Formula, Space group, Functional, Cell volume per atom [Å^3/atom], experimental value
sulvanite-type Cu₃VTe₄, -, r²SCAN+rVV10, 25, -
Hf₂Rh, "Fd3̄m, No. 227", r2SCAN meta-GGA, 19, -
CaLaPt, "Pnma, No. 62", r2SCAN meta-GGA, 28, -
NiOsO₄, "Cmmm, No. 65", r²SCAN+U, 10, -
Cr₂C, "Pbcn, No. 60", r2SCAN meta-GGA, 11, -
tetragonal SiS₂, "I4̄2d, No. 122", r2SCAN meta-GGA, 22, volume = 21.34 Å³/atom (diffraction)
ordered ZnTe₀.₂₅Se₀.₇₅, "P4̄3m, No. 215", HSEsol, 24, -
Fe₃Zn₂, "R3̄m, No. 166", r2SCAN meta-GGA, 14, -